We ran PBEsol on a nanosheet of GaS (-0.75% uniaxial strain in its plane, at right angles to a shortest lattice vector) and found that its theoretical smallest direct gap is 2.910 eV.
When CuInF2Cl2 [P4mm, tetragonal] is calculated with PBE+D3(BJ), the volume is 16.9 Å³/atom.
When Co2Ni2As3P [Pmm2] (at 5 GPa) is calculated with PBE, the density of states within about 0.2 eV of the Fermi level is 0.596 states/eV per atom.
When NaAlS2 [I4_1/amd, tetragonal] is calculated with SevenNet-l3i5+D3(BJ) (machine-learned potential), the lowest optical phonon at the zone centre (negative if imaginary) is -163.5 cm⁻¹.
When BaSrTi2O6 [Fm-3m, cubic] (-1.5% biaxial strain in the (001) plane) is calculated with rigid-ion Morse (force field), the volume is 12.3 Å³/atom.
We ran r²SCAN+rVV10 on Ag2NiSn [Fm-3m, cubic] (at 3 GPa) and found that its density of states within about 0.2 eV of the Fermi level is 0.455 states/eV per atom and its mean Fermi velocity is 7.232 10⁵ m/s.
When ScInN2 [P4/mmm, tetragonal] is calculated with PBEsol, the lattice constant a is 3.220 Å, the lattice constant c is 4.607 Å, the density is 6.529 g/cm³, the mean distance to the nearest neighbour is 2.277 Å, the shortest distance from N to its first shell of neighbours is 2.277 Å and the longest distance from N to its first shell of neighbours is 2.303 Å.
When Cs2TiF6 [P-3m1, trigonal] (+1.5% biaxial strain in the (0001) plane) is calculated with PW91, the theoretical band gap is 5.06 eV.
We ran PBEsol on Ag2MnSnS4 [I-42m] (remark: doubtful) and found that its density of states within about 0.2 eV of the Fermi level is 0.099 states/eV per atom and its spin polarisation near the Fermi level is 22.83 %.
We ran PET-OMAD-S (machine-learned potential) on BiSbPI [P3m1, trigonal] (remark: doubtful: it includes the strain energy of another functional's geometry) and found that its formation energy is -0.04 eV/atom.
We ran r²SCAN+SOC on SrTiO3 [P4mm, tetragonal] (remark: doubtful) and found that its electron effective mass is 0.60 m_e. Measurements on SrTiO3 (Pm-3m) find an electron mass of 1.5 mₑ (a cyclotron mass, at a low temperature, by quantum oscillations, on electron-doped single crystals).
When CoSe [P63/mmc] is calculated with LDA (remark: doubtful), the mean Fermi velocity is 3.269 10⁵ m/s.
We ran PBE+D3(BJ) on WMoO4 [P-6m2, hexagonal] (-2% biaxial strain in the (0001) plane) and found that its hole mass (harmonic mean over directions) is 0.531 m_e and its mean in-plane stress, positive in tension is -14.60 GPa.
We ran PBE on HfTiZr2O8 [I-42m, tetragonal] (-1.5% biaxial strain in the (110) plane) and found that its lattice constant a is 5.074 Å, its lattice constant c is 10.35 Å, its density is 6.693 g/cm³, its mean distance to the nearest neighbour is 1.988 Å, its shortest distance from O to its first shell of neighbours is 1.847 Å and its longest distance from O to its first shell of neighbours is 2.211 Å.
When Ti2TaRh6Pt3 [Pmm2] is calculated with PET-OMat-S (machine-learned potential) (remark: without LO-TO splitting), the highest zone-center phonon is 252 cm-1.
We ran PBEsol on InBN2 [P3m1, trigonal] (remark: without LO-TO splitting) and found that its highest zone-center phonon is 1135 cm-1.
When CdZn4S5 [I-4m2, tetragonal] is calculated with mBJ, the theoretical band gap is 3.37 eV. Experiment gives CdZn4S5 (alloy, F-43m) a band gap of 3.25 eV (film, 190 nm, optical absorption).
We ran SCAN on a nanosheet of PbCl2 and found that its ionization potential is 7.62 eV.
We ran PBE on a nanosheet of C and found that its lattice constant a is 2.468 Å, its mean distance to the nearest neighbour is 1.425 Å and its height between the outermost atoms is 0.000 Å.
When HfNbC2 [R-3m, rhombohedral] is calculated with PBE, the formation energy is -0.83 eV/atom.
When HfTi2Nb3N6 [C2/m, monoclinic] (+2% uniaxial strain along [001], other dimensions held) is calculated with r²SCAN, the theoretical band gap is 0.00 eV.
When NiSb2O6 [P-31m, trigonal] (on the lattice of NiAs2O6) is calculated with SevenNet-0 (machine-learned potential), the bulk modulus is 282 GPa.
We ran PBEsol on LaZn [Pm-3m, cubic] and found that its density is 6.731 g/cm³, its mean distance to the nearest neighbour is 3.199 Å, its lattice constant a is 3.694 Å and its mean distance from the La site to its 8 nearest neighbours is 3.199 Å. Measurements on it find a = 3.76 Å (B2).
We ran PBE on Sc2AlIn3N6 [P1, triclinic] (-0.75% biaxial strain in the (010) plane) and found that its volume is 14.4 Å³/atom.
When Sn3Ge3N8 [Imm2, orthorhombic] is calculated with MACE-MPA-0 (machine-learned potential), the volume is 11.9 Å³/atom.
We ran SevenNet-0 (machine-learned potential) on Pb2SbNbO6 [Amm2, orthorhombic] (remark: without LO-TO splitting) and found that its highest zone-center phonon is 733 cm-1.
When NbW3S7Se [Cm, monoclinic] is calculated with PBE+D3(BJ), the formation energy is -0.95 eV/atom.
We ran r²SCAN on SiGe2N4 [P21/m] (+0.5% biaxial strain in the (001) plane) and found that its theoretical band gap is 3.36 eV.
When Th2PO2I [P4mm, tetragonal] is calculated with r²SCAN, the volume is 22.5 Å³/atom.
We ran rSCAN on CsRb3F2Br2 [I4/mmm] and found that its theoretical smallest direct gap is 4.732 eV.
When a nanosheet of WMoS2Te2 (+2% biaxial strain in its plane) is calculated with r²SCAN, the electron affinity is 4.18 eV.
We ran PBE on TiN [Fm-3m] (on the lattice of HfN) and found that its elastic constant C44 is 128.9 GPa, its Poisson's ratio (Hill average) is 0.154, its longitudinal speed of sound in a polycrystal is 7.282 km/s, its transverse speed of sound in a polycrystal is 4.657 km/s and its elastic Debye temperature is 671.9 K. Experiment gives unstrained TiN (cubic, Fm-3m) a Poisson's ratio of 0.19. Experiment gives unstrained TiN (rock-salt (B1), Fm-3m) a Debye temperature of 636 K.